First-principles data

compound, symmetry, system, observed, method, result
chalcopyrite AlCuS2, -, -, volume 18.38 Å³/atom (diffraction), DFT-r2SCAN, cell volume per atom 18.3 Å³/atom
O5RuW, "Amm2, no. 38", (100) in-plane biaxial strain of -0.75%, -, PET-OMat-S (machine-learned potential), E_strain 2.042 meV/atom; average of the two in-plane principal stresses (tension taken as positive) -3.426 GPa
MoN4RuTi2, "P-6m2, no. 187", -, -, DFT-HSE06, calculated energy gap 0.00 eV
CaPdGe, P21/c, -, -, DFT-HSE06, mean density of states in a window of roughly ±0.4 eV centred on E_F 0.308 states/eV per atom